DFT results

Calculations on RhPdNi2Ge2 [P4mm] with LAK yield a density of states within about 0.2 eV of the Fermi level of 0.379 states/eV per atom.

With GGA-PBEsol, we obtain for Sc$_4$AgGa$_2$In [R$\bar{3}$m, No. 166] (at 16 GPa) a density of states within about 0.2 eV of the Fermi level of 0.857 states/eV per atom.

With rMS-RPBEl, we obtain for CrAu$_8$ [I4/mmm, No. 139] a density of states within about 0.2 eV of the Fermi level of 0.330 states/eV per atom, a spin polarisation near the Fermi level of -5.03 % and a largest spin moment on one atom of 3.791 μB.

Calculations on PtNiCu3Al5 [P4mm] with rev-vdW-DF2 yield a density of states within about 0.2 eV of the Fermi level of 0.227 states/eV per atom.

Calculations on ScPS$_2$ [C2/c, No. 15] with GGA-PBEsol yield a density of states within about 0.2 eV of the Fermi level of 0.370 states/eV per atom.

Calculations on Mo$_2$IrO$_6$ [P$\bar{3}$m1, No. 164] (at 2.5 GPa) with LDA (remark: not the ground state) yield a density of states within about 0.2 eV of the Fermi level of 0.441 states/eV per atom, a spin polarisation near the Fermi level of -47.96 % and a largest spin moment on one atom of 1.559 μB.

With rMS-RPBEl, we obtain for Ag$_4$AlSnSb$_2$ [P$\bar{4}$m2, No. 115] (constrained to the Ag$_4$InSnSb$_2$ lattice) a density of states within about 0.2 eV of the Fermi level of 0.329 states/eV per atom.

Calculations on HfTiNbSn [P4mm] (-1.6% biaxial strain in the (001) plane) with r2SCAN+SOC yield a density of states within about 0.2 eV of the Fermi level of 0.651 states/eV per atom, a mean Fermi velocity of 4.026 10⁵ m/s, an energy relative to the unstrained cell of 6.489 meV/atom and a mean in-plane stress, positive in tension of -3.286 GPa.

With GGA-PBEsol, we obtain for nickel (Ni) ((110) plane strained biaxially by +0.5%) a density of states within about 0.2 eV of the Fermi level of 1.695 states/eV per atom, a mean Fermi velocity of 2.784 10⁵ m/s, a spin polarisation near the Fermi level of -80.10 %, a largest spin moment on one atom of 0.609 μB, a magnetocrystalline anisotropy (positive for an easy axis) of 0.009 meV/atom and a magnetocrystalline anisotropy per volume (positive for an easy axis) of 0.144 MJ/m³. When unstrained Ni (Fm-3m) is measured, the ordered moment is 0.62 μB (for Ni, neutron scattering) and the magnetic anisotropy constant is -0.0047 MJ/m³ (single crystal, 298 K, K1).

With GGA-PBEsol, we obtain for MnCu$_4$ZnAlGa [P4/mmm, No. 123] a density of states within about 0.2 eV of the Fermi level of 0.351 states/eV per atom, a spin polarisation near the Fermi level of -10.69 % and a largest spin moment on one atom of 3.187 μB.

With HSE06, we obtain for CaGa [Pnma, No. 62] a density of states within about 0.2 eV of the Fermi level of 0.430 states/eV per atom, a shear modulus (Hill average) of 27.03 GPa, a Young's modulus (Hill average) of 65.70 GPa, a Poisson's ratio (Hill average) of 0.215, a longitudinal speed of sound in a polycrystal of 4.689 km/s and a transverse speed of sound in a polycrystal of 2.825 km/s.

With r²SCAN, we obtain for SrRhIrGe2 [I-4m2] (+1.5% biaxial strain in the (110) plane) a density of states within about 0.2 eV of the Fermi level of 0.246 states/eV per atom, an energy relative to the unstrained cell of 4.898 meV/atom and a mean in-plane stress, positive in tension of 2.801 GPa.

With HSE06+D3(BJ), we obtain for Ti2S3Te [P3m1] a density of states within about 0.2 eV of the Fermi level of 0.226 states/eV per atom.

Calculations on Pb$_2$Cd$_3$SeTe$_4$ [I4mm, No. 107] (constrained to the Pb$_2$Zn$_3$SeTe$_4$ lattice) with SG4 yield a density of states within about 0.2 eV of the Fermi level of 0.201 states/eV per atom.

Calculations on Ti$_5$VRhNi [Pmm2, No. 25] with r²SCAN yield a density of states within about 0.2 eV of the Fermi level of 1.115 states/eV per atom.

With r²SCAN, we obtain for Ta$_6$VRu [I4/mmm, No. 139] a density of states within about 0.2 eV of the Fermi level of 0.923 states/eV per atom.

With LDA (VWN), we obtain for EuPt$_4$Ag [F$\bar{4}$3m, No. 216] (remark: not the ground state; doubtful) a density of states within about 0.2 eV of the Fermi level of 1.616 states/eV per atom.

With mBEEF, we obtain for Rh$_3$Ni$_7$ [C2/m, No. 12] ((100) plane strained biaxially by +2%) a density of states within about 0.2 eV of the Fermi level of 0.938 states/eV per atom, a spin polarisation near the Fermi level of -54.47 % and a largest spin moment on one atom of 0.950 μB.

With TM, we obtain for Ru$_3$Ni$_5$ [Cmmm, No. 65] a density of states within about 0.2 eV of the Fermi level of 1.516 states/eV per atom.

Calculations on YZnSn [P6$_3$/mmc, No. 194] ((0001) plane strained biaxially by -0.5%) with HSE06 yield a density of states within about 0.2 eV of the Fermi level of 0.408 states/eV per atom and a mean in-plane stress, positive in tension of -0.707 GPa.

Calculations on MgAu$_2$CoC [P4/mmm, No. 123] (constrained to the MgRh$_2$CoC lattice) with r²SCAN yield a density of states within about 0.2 eV of the Fermi level of 0.410 states/eV per atom, a spin polarisation near the Fermi level of -60.24 %, a shear modulus (Hill average) of 64.79 GPa, a Young's modulus (Hill average) of 180.9 GPa, an elastic constant C11 of 539.6 GPa and an elastic constant C12 of 241.4 GPa.

With GGA-PBEsol, we obtain for Zr$_6$GeSb [Pm$\bar{3}$, No. 200] a density of states within about 0.2 eV of the Fermi level of 1.291 states/eV per atom, a shear modulus (Hill average) of 45.85 GPa, a Young's modulus (Hill average) of 121.4 GPa, an elastic constant C11 of 218.3 GPa, an elastic constant C12 of 63.30 GPa and an elastic constant C44 of 31.80 GPa.

With GGA-PBEsol, we obtain for Y$_2$Au$_3$Si [Pmm2, No. 25] ((100) plane strained biaxially by +0.5%) a density of states within about 0.2 eV of the Fermi level of 0.466 states/eV per atom and a mean in-plane stress, positive in tension of 1.288 GPa.

With LDA, we obtain for Sc5Ir4Pd [P4/mmm] a density of states within about 0.2 eV of the Fermi level of 0.311 states/eV per atom.

Calculations on EuMg$_2$AgSi [I4mm, No. 107] with r²SCAN yield a density of states within about 0.2 eV of the Fermi level of 1.465 states/eV per atom, a spin polarisation near the Fermi level of 74.32 % and a largest spin moment on one atom of 6.493 μB.

With PBEsol+SOC, we obtain for Ce$_3$FeSn [Pm$\bar{3}$m, No. 221] a density of states within about 0.2 eV of the Fermi level of 3.739 states/eV per atom, a largest spin moment on one atom of 0.306 μB and a largest orbital moment on one atom, in size of 0.266 μB.

With HSE06, we obtain for SrMg$_2$Hg$_2$ [I4/mmm, No. 139] a density of states within about 0.2 eV of the Fermi level of 0.489 states/eV per atom.

With r²SCAN, we obtain for W$_4$Ru$_5$Ag [C2/m, No. 12] a density of states within about 0.2 eV of the Fermi level of 0.574 states/eV per atom.

With r²SCAN, we obtain for IrCoRhAl$_4$ [Amm2, No. 38] ((001) plane strained biaxially by +1%) a density of states within about 0.2 eV of the Fermi level of 0.396 states/eV per atom, an energy relative to the unstrained cell of 3.186 meV/atom and a mean in-plane stress, positive in tension of 3.481 GPa.

With LDA (VWN), we obtain for ReMoP$_2$ [P6$_3$/mmc, No. 194] a density of states within about 0.2 eV of the Fermi level of 0.396 states/eV per atom.

With WC, we obtain for Pd7Cd [Fm-3m] (remark: doubtful) a density of states within about 0.2 eV of the Fermi level of 1.573 states/eV per atom.

With SCAN, we obtain for Ir$_4$MgZnHf$_2$ [I4/mmm, No. 139] a density of states within about 0.2 eV of the Fermi level of 0.166 states/eV per atom.